{"formula": "Mo₃TaO₈", "sg": "R-3", "case": "at the lattice parameters of TaRu₃O₈", "xc": "MS0", "calculated Eg [eV]": 0.0}
{"formula": "ZnCd₄Se₅", "sg": "I-4", "case": "-3.6% equibiaxial strain in (001), other strain components zero", "xc": "SCAN0", "calculated Eg [eV]": 2.6}
{"formula": "Sn₃Sr₄O₁₀", "sg": "I4/mmm", "case": "ε_biax = +0.8% in the (100) plane", "xc": "r2SCAN50", "calculated Eg [eV]": 6.9}
{"formula": "GaIn₂PtZr₄", "sg": "I4/mmm", "xc": "HSE03", "calculated Eg [eV]": 0.0}
{"formula": "Fe₄O₅", "sg": "Cmcm", "xc": "DFT-HSE06", "remark": "not the ground state", "calculated Eg [eV]": 0.0}
{"formula": "Sn₂Ba₇Li₂P₁₂O₄₀", "sg": "P-1", "xc": "GW (G0W0@r2SCAN)", "calculated Eg [eV]": 6.6}
{"formula": "SnHgCu₂Se₄", "sg": "I-4", "observed": "SnHgCu2Se4 (stannite, I-42m): band gap 0.17 eV (300 K, direct)", "xc": "HSE12s", "calculated Eg [eV]": 0.4}
{"formula": "Bi₆O₈Se", "sg": "R-3", "xc": "DFT-PBEsol", "calculated Eg [eV]": 1.8}
{"formula": "Ga₂TeS", "sg": "R3m", "case": "-3% strain along [1-100], no Poisson relaxation", "xc": "PBEsol+D3", "calculated Eg [eV]": 0.4}
{"formula": "Re₃S₄Te₂", "sg": "P3m1", "xc": "rev-vdW-DF2", "calculated Eg [eV]": 0.0}
{"formula": "Zn₃HgBe₃Se₇", "sg": "R3m", "case": "at the lattice parameters of Be₃HgZn₃S₇", "xc": "DFT-HSE06", "calculated Eg [eV]": 2.0}
{"formula": "P₂AsSe₂", "sg": "C2/m", "xc": "HSE06+D3(BJ)", "calculated Eg [eV]": 0.5}
{"formula": "strontium pyroniobate", "sg": "C2/m", "observed": "Sr2Nb2O7 (phase not stated): band gap 3.9 eV (indirect, with tail to 3.4 eV, photoelectrolysis quantum efficiency)", "xc": "evGW0@r2SCAN", "calculated Eg [eV]": 6.4}
{"formula": "silver aluminum selenide", "sg": "Pna2₁", "observed": "AgAlSe2 (I-42d): band gap 2.55 eV", "xc": "DFT-r2SCAN", "calculated Eg [eV]": 1.9}
{"formula": "WHfCN", "sg": "P3m1", "xc": "WC", "calculated Eg [eV]": 0.0}
{"formula": "AgTa", "sg": "P4/mmm", "xc": "DFT-HSE06", "calculated Eg [eV]": 0.0}
{"formula": "FeMnNi₂", "sg": "Pmmm", "xc": "HSE12", "calculated Eg [eV]": 0.0}
{"formula": "C₁₂H₈O₄S₄", "sg": "C222₁", "xc": "sX-LDA", "calculated Eg [eV]": 2.0}
{"formula": "Ti3Bi2Sb", "sg": "Cmcm", "xc": "HSE12s", "calculated Eg [eV]": 0.0}
{"formula": "VPt2SSe5", "sg": "P3m1", "case": "on the lattice of TaPt2SSe5", "xc": "DFT-HSE06", "calculated Eg [eV]": 0.0}
{"formula": "GaZnF₅", "sg": "Immm", "xc": "SCAN0", "calculated Eg [eV]": 7.6}
{"formula": "Th₄N₂Sb₂SO", "sg": "C222", "case": "at the lattice parameters of Th₄N₂Bi₂SO", "xc": "sX-LDA", "calculated Eg [eV]": 0.5}
{"formula": "cesium lead bromide", "sg": "R-3c", "xc": "SCAN", "calculated Eg [eV]": 2.3}
{"formula": "GeSeS", "sg": "P-4m2", "xc": "rev-vdW-DF2", "calculated Eg [eV]": 0.0}
{"formula": "strontium iron niobate", "sg": "C2/m", "observed": "Sr2FeNbO6 (cubic double perovskite, Fm-3m): band gap 2.06 eV", "xc": "HISS", "remark": "not the ground state", "calculated Eg [eV]": 3.7}
{"formula": "Cr4Zn2CN", "sg": "P-3m1", "xc": "PBEsol+DMFT", "calculated Eg [eV]": 0.0}
{"formula": "wolframite-type nickel molybdate", "observed": "band gap 1.7 eV (polycrystal, 295 K, optical reflectance edge)", "xc": "DFT (LDA)", "remark": "doubtful: the gap is so narrow that the bands may be crossed or inverted", "calculated Eg [eV]": 0.1}
{"formula": "Al₂Ca₂Te₅", "sg": "P-3m1", "case": "ε_biax = -1.6% in the (0001) plane", "xc": "HSE03", "calculated Eg [eV]": 1.0}
{"formula": "Bi₃Cd₄Cs", "sg": "P4/mmm", "case": "uniaxial [110] strain of +1.2%", "xc": "DFT-PBEsol", "calculated Eg [eV]": 0.0}
{"formula": "InAgTeSe", "sg": "Pc", "case": "P1-ordered, unlike-pair fraction 50%", "xc": "DFT-HSE06", "calculated Eg [eV]": 0.7}
{"formula": "Zn₂Ca₂Sr₃Ba₅", "sg": "Imm2", "xc": "HSE12s+SOC", "calculated Eg [eV]": 0.0}
{"formula": "Al₄FeTi₃", "sg": "P4/mmm", "xc": "TASK", "calculated Eg [eV]": 0.0}